Simulation summary

We ran DFT-PBE on hexagonal WZrRuN₃ (P6̄, #174) (on the lattice of TaZrRuN3) and found that its density of states N(E) averaged over approximately EF ± 0.2 eV is 0.734 states/eV per atom.
We ran GFN1-xTB (tight binding) on zinc blende GaN (F4̄3m, #216) (-2.4% biaxial strain in the (001) plane) and found that its elastic strain energy is 7.139 meV atom⁻¹ and its mean in-plane normal stress in the tension-positive convention is -3.752 GPa.
When monoclinic BaNCOCl (P2₁/m, #11) is calculated with DFT-PBE, the minimum optical phonon frequency ω_min at the Γ point (imaginary modes negative) is 55.84 cm⁻¹, the direction-averaged optical dielectric constant is 2.954 and the n∞ (orientational average) is 1.719.
We ran PBE0 on rhombohedral Pb₂SeTe (R3̄m, #166) and found that its computed Eg^dir is 1.433 eV. In the lab, PbSe0.5Te0.5 (alloy, Fm-3m) shows a band gap of 0.3 eV (300 K, optical gap).
When a nanosheet of SnPtSe₂S₂ is calculated with DFT-PBE, the minimum optical phonon frequency ω_min at the Γ point (imaginary modes negative) is 87.62 cm⁻¹.
We ran MACE-MPA-0+D3(BJ) (machine-learned potential) on tetragonal CdPbO₂ (P4mm, #99) and found that its V/N is 17.9 Å³ per atom.
We ran DFT (r2SCAN) on Cd2SSe (Cm) (Cm order with 50% unlike pairs) and found that its V/N is 27.2 Å³ per atom.
When hexagonal WMoS₂Se₂ (P6̄m2, #187) is calculated with PET-OMAD-S+D3(BJ) (machine-learned potential), the minimum optical phonon frequency ω_min at the Γ point (imaginary modes negative) is 33.50 cm⁻¹.
We ran DFT-PBEsol on monoclinic LiCo₂GaO₄ (C2/m, #12) (+1% biaxial strain in the (001) plane) (remark: doubtful) and found that its density of states N(E) averaged over approximately EF ± 0.2 eV is 0.085 states/eV per atom.
When orthorhombic BaCaTi₂O₆ (Amm2, #38) is calculated with DFT-PBE (remark: doubtful: it includes the strain energy of another functional's geometry), the E_form is -3.06 eV atom⁻¹.
We ran PBE+U on trigonal La₃Ga₅MnO₁₄ (P321, #150) and found that its V/N is 13.3 Å³ per atom.
We ran DFT-PBEsol on tetragonal CsGeBrCl₂ (P4/mmm, #123) (remark: without LO-TO splitting) and found that its highest-frequency Γ mode without LO–TO splitting is 101 cm⁻¹.
When tetragonal YNbO₄ (P4̄m2, #115) is calculated with B3LYP, the computed band gap Eg is 3.48 eV. Measurements on YNbO4 (C2/c) find an optical gap of 4.4 eV (at an unstated temperature, from Tauc plots of transmittance, on a single crystal).
We ran DFT-PBEsol on tetragonal Ga₂AlP₃ (I4̄m2, #119) (-0.5% uniaxial strain along [100]) and found that its V/N is 20.2 Å³ per atom.
We ran DFT (LDA) on GeSi2N4 (P21/m) (-1% biaxial strain in the (001) plane) and found that its computed Eg^dir is 3.647 eV.
When HfTi3Si2Ge2 (Pm) (at 6 GPa) is calculated with DFT-PBEsol, the longest Si–X distance (X = first-shell neighbor) is 2.877 Å and the volume change is -3.704 %.
When trigonal ScGaN₂ (P3m1, #156) is calculated with DFT-PBEsol, the ε(0) is 12.9.
We ran DFT (r2SCAN) on monoclinic AgCuAl₂ (P2/m, #10) (+1.2% biaxial strain in the (001) plane) and found that its DOS at EF is 0.278 states/eV per atom, its mean Fermi speed is 9.115 10⁵ m/s, its elastic strain energy is 1.772 meV atom⁻¹ and its mean in-plane normal stress in the tension-positive convention is 1.589 GPa.
When cubic C (Fd3̄m, #227) (-1.5% biaxial strain in the (111) plane) is calculated with DFT-PBE, the V/N is 5.5 Å³ per atom. Experiment gives unstrained C (Fd-3m) a volume of 5.67 Å³/atom (283 K, diffraction).
We ran PET-MAD-S 1.6 (machine-learned potential) on monoclinic BaHg₂Si₂Se₇ (Pc, #7) (+1% biaxial strain in the (001) plane) and found that its V/N is 31.0 Å³ per atom.
We ran DFT-PBE on rhombohedral CoAg (R3̄m, #166) (at 6 GPa) and found that its DOS at EF is 0.989 states/eV per atom, its mean Fermi speed is 3.601 10⁵ m/s, its spin polarization near the Fermi level is -71.54 % and its maximum atom-resolved spin moment is 1.776 Bohr magnetons.
We ran SevenNet-0 (machine-learned potential) on monoclinic HfV₂TiSi₈ (Cm, #8) (remark: doubtful: it relaxed to a cell whose proportions differ from the given one's by over 8%) and found that its bulk elastic modulus is 128 GPa.
When trigonal Co₃Ni₄Cu₃ (P3m1, #156) (-3% biaxial strain in the (0001) plane) is calculated with EAM (force field), the elastic strain energy is 25.08 meV atom⁻¹ and the mean in-plane normal stress in the tension-positive convention is -12.79 GPa.
When rhombohedral Ga₃InP₄ (R3m, #160) is calculated with DFT (LDA), the V/N is 21.0 Å³ per atom.
We ran RPBE on hexagonal close-packed Mg (+2% biaxial strain in the (0001) plane, other dimensions held) and found that its density of states N(E) averaged over approximately EF ± 0.2 eV is 0.419 states/eV per atom and its mean Fermi speed is 9.919 10⁵ m/s.
When monoclinic K₄NiFe₂O₆ (C2/m, #12) is calculated with PBE+U, the V/N is 17.5 Å³ per atom.
We ran PBE+SOC on PbSiO3 (Pm-3m) and found that its harmonic mean of the directional hole effective masses is 0.481 m_e.
When cubic perovskite CaZrO₃ is calculated with MACE-MPA-0+D3(BJ) (machine-learned potential), the V/N is 14.2 Å³ per atom. Experimentally, it has a volume of 12.99 Å³/atom (diffraction).
When tetragonal Ag₂CuIn (P4/mmm, #123) is calculated with DFT-PBEsol, the direction-averaged ρλ is 8.656 10⁻¹⁶ Ω m², the ρ0λ within the basal plane is 8.333 10⁻¹⁶ Ω m², the product of resistivity and electron mean free path along the c direction is 9.384 10⁻¹⁶ Ω m² and the Hill-averaged Poisson ratio is 0.391.
We ran Stillinger-Weber (force field) on rhombohedral CdHgSSe (R3m, #160) (-1.5% uniaxial strain along [0001], other dimensions held) and found that its minimum optical phonon frequency ω_min at the Γ point (imaginary modes negative) is 65.18 cm⁻¹.
We ran DFT-PBEsol on C3Si (P3m1) (remark: doubtful) and found that its double refraction (ne − no) is 0.044.
When tetragonal AgAl₃ (P4/mmm, #123) (-1% biaxial strain in the (001) plane) is calculated with DFT-PBE (remark: doubtful), the mean Fermi speed is 9.833 10⁵ m/s and the elastic strain energy is 1.932 meV atom⁻¹.